Computed values

compound; symmetry; system; experiment; theory; remark; result
RuCoAl2; Cmmm; -; -; vdW-DF2; -; calculated band gap 0.00 eV
Mo3N; P6322, No. 182; -; -; r2SCAN+SOC; -; formation energy from the elements -0.21 eV per atom
Ca4As2HBr; R-3m, No. 166; -; -; HSEsol; -; calculated band gap 2.07 eV
BaSrRh4Ge2As2; Amm2; -; -; DFT-HSE06; -; "transverse wave speed cT in a polycrystalline solid 2.429 km s⁻¹; Debye temperature from elastic constants 293.8 K"
PdTe2; P-3m1, No. 164; +2% uniaxial strain along [11-20]; -; WC; -; "density of electronic states g(E) within roughly 0.2 eV on either side of the Fermi level 0.491 states/eV per atom; average electron speed at the Fermi level 6.288 10⁵ m/s"
Cu3RhPt2; P4/mmm, No. 123; -; -; DFT-r2SCAN; -; volume 13.3 Å³/atom
La3NiO; Pm-3m, No. 221; -; -; DFT-r2SCAN; -; density of electronic states g(E) within roughly 0.2 eV on either side of the Fermi level 1.223 states/eV per atom
β-Ti4Bi2O11; -; +1% uniaxial strain along [010], other dimensions held; -; PET-OMAD-S (machine-learned potential); -; "energy relative to the unstrained structure 1.201 meV atom⁻¹; tension-positive uniaxial stress 3.175 GPa"
HgCd6Te7; R3m, No. 160; -; -; DFT-PBEsol; without LO-TO splitting; maximum zone-center phonon frequency (no LO-TO splitting) 160 cm⁻¹
InYN2; I-42d, No. 122; -; -; DFT-r2SCAN; -; average electron effective mass 0.38 m0
In3CdBa; I-4m2, No. 119; +2% uniaxial strain along [100]; -; PET-MAD-S 1.6 (machine-learned potential); -; lowest optical phonon frequency at Γ (imaginary shown as negative) 25.70 cm⁻¹
rock-salt GaTe; -; -; GaTe (C2/m): volume 29.94 Å³/atom (diffraction); AM05; -; volume 25.1 Å³/atom
Ta5NbN6; P-6; -; -; N12; doubtful; density of electronic states g(E) within roughly 0.4 eV on either side of the Fermi level 0.109 states/eV per atom
TiRb2Br4Cl2; I4/mmm, No. 139; -; -; DFT-r2SCAN; -; "maximum phonon frequency at Γ (simulation cell) 343.1 cm⁻¹; Rb2TiBr6–Rb2TiCl6 mixing energy (Fm-3m endmembers as reference) 2.226 meV atom⁻¹"
Ni4PdCo; Cmmm, No. 65; +1.5% biaxial strain in the (001) plane; -; DFT-PBEsol; without LO-TO splitting; maximum zone-center phonon frequency (no LO-TO splitting) 274 cm⁻¹
Al2Ni3PdTi2; P-4m2, No. 115; +3% shear strain between [001] and [100]; -; PET-OMat-S (machine-learned potential); without LO-TO splitting; maximum zone-center phonon frequency (no LO-TO splitting) 337 cm⁻¹
CaMgCu; I4mm; -; -; DFT-r2SCAN; -; "ρab (phonon-limited, 300 K) 14.49 uOhm cm; c-axis ρe-ph at 300 K 17.32 uOhm cm; e-ph coupling constant 0.337; average distance an electron travels between collisions at 300 K 9.521 nm"
Ag3Pd; Pm-3m, No. 221; -; -; rMS-RPBEl; -; formation energy from the elements -0.04 eV per atom
PbNa2Br4; Cmmm, No. 65; -; -; DFT-r2SCAN; -; formation energy from the elements -1.58 eV per atom
tI16-B2CO; -; at 2.5 GPa; -; SevenNet-l3i5 (machine-learned potential); -; volume 6.2 Å³/atom
InScSe2; R3m, No. 160; -; -; DFT-PBEsol; -; formation energy from the elements -1.17 eV per atom
MoCo2VTa2; C2/m, No. 12; -; -; DFT-PBEsol; -; volume 13.9 Å³/atom
ZnAu2GeTe2Se2; P1, No. 1; -; -; DFT-PBEsol; without LO-TO splitting; maximum zone-center phonon frequency (no LO-TO splitting) 253 cm⁻¹
AgYSSe; P21, No. 4; -; -; rMS-RPBEl; -; average electron effective mass 0.36 m0